[MACE-MPA-0 (machine-learned potential)] MgLuAlO4 (Imma, #74): bulk modulus B_0 = 152 GPa
[optB88-vdW] Zr2SSeTe2 (P3m1, #156): density of electronic states g(E) within roughly 0.2 eV on either side of the Fermi level = 0.522 states/eV per atom
[GGA-PBEsol] Cs2Y2MgZnSe6 (Amm2, #38): effective mass of electrons = 0.55 m_0
[GGA-PBEsol] rutile tin dioxide (P4_2/mnm, #136), +3.6% biaxial strain in the (110) plane: strain energy E_s = 44.92 meV atom⁻¹, half-trace of the in-plane stress tensor (compression negative) = 15.15 GPa
[r²SCAN] AgCo2BO4 (I-42m, #121) (remark: not the ground state): effective mass of electrons = 0.34 m_0
[r2SCAN+SOC] GaAl3P2Sb2 (R3m, #160): V/N = 24.7 Å^3/atom
[N12] Mg4SeTe3 (R3m), on the lattice of Mg4STe3: mean electronic dielectric constant ε_∞ = 5.380, direction-averaged n(0) = 2.319, n_e − n_o = -0.002
[MS1] ZrTa2Mo6 (P-31m, #162): V/N = 16.5 Å^3/atom
[GGA-PBEsol] In2GaSb2As (P3m1): formation enthalpy = -0.12 eV atom⁻¹
[HLE17] Ca2MgSe3 (P-3m1, #164), on the lattice of Ca2MgS3: computed E_gap = 2.69 eV
[r²SCAN] Ag2ScGaSSe3 (P1, #1): computed E_gap = 1.84 eV
[PET-MAD-S 1.6 (machine-learned potential)] ThSiSe (I4/mmm, #139), +4.5% shear strain between [110] and [001] (remark: without LO-TO splitting): ω_max(Γ) = 288 cm-1
[DD-RSH-CAM] La4Sc2O9 (P-3m1, #164): computed E_gap = 5.92 eV
[r2SCAN+D3(BJ)] InSbS4 (P2/m), -1.5% uniaxial strain along [010], other dimensions held: lowest ω_opt(Γ) (< 0 if imaginary) = 73.32 cm-1
[SevenNet-l3i5 (machine-learned potential)] Sr5CaMg2Ag4 (I4/mmm): single-crystal elastic constant C44 = 14.08 GPa, ν_H = 0.278, v_L (polycrystal) = 3.161 km s⁻¹, polycrystalline shear wave velocity = 1.754 km s⁻¹, Θ_D (elastic) = 182.6 K
[r²SCAN] Zr2Mo2CN3 (Cmmm, #65), on the lattice of Zr2Nb2CN3: density of electronic states g(E) within roughly 0.2 eV on either side of the Fermi level = 0.529 states/eV per atom
[SevenNet-l3i5 (machine-learned potential)] MnCo4Cd2In (Pmmm, #47), on the lattice of MnCo4Al2In: lowest ω_opt(Γ) (< 0 if imaginary) = 62.58 cm-1
[GGA-PBEsol] Cu2InGaO4 (P-6m2, #187): lowest ω_opt(Γ) (< 0 if imaginary) = 26.71 cm-1, Tr(κ_L)/3 at 300 K = 10.97 W/mK, κ_lat ⊥ c at 300 K = 8.736 W/mK, lattice thermal conductivity parallel to c (300 K) = 15.45 W/mK, isotopically pure lattice thermal conductivity κ_pure at 300 K, averaged over x, y and z = 11.09 W/mK
[SG4] WSe4 (P4/mcc, #124) (remark: doubtful): density of electronic states g(E) within roughly 0.2 eV on either side of the Fermi level = 0.486 states/eV per atom
[r²SCAN] TiAl7 (Fm-3m): a = 7.979 angstrom, density = 3.096 g cm⁻³, mean NN distance = 2.821 angstrom
[HSE] BaZnGa2Al (I-4m2, #119), +2% uniaxial strain along [001]: density of electronic states g(E) within roughly 0.2 eV on either side of the Fermi level = 0.262 states/eV per atom, strain energy E_s = 1.910 meV atom⁻¹, applied uniaxial stress (σ > 0 for tension) = 1.351 GPa
[HISS] Cd4SnS3Se2 (Imm2), on the lattice of Pb4SnS3Se2 (remark: doubtful): computed E_gap = 0.98 eV
[Stillinger-Weber (force field)] Cd4SSeTe2 (Cm) (remark: without LO-TO splitting): ω_max(Γ) = 340 cm-1
[LC-ωPBE] silicon phosphide (C2/m, #12), +3% uniaxial strain along [010], other dimensions held: computed E_gap = 5.75 eV [experiment: unstrained SiP (Cmc21): band gap = 1.71 eV]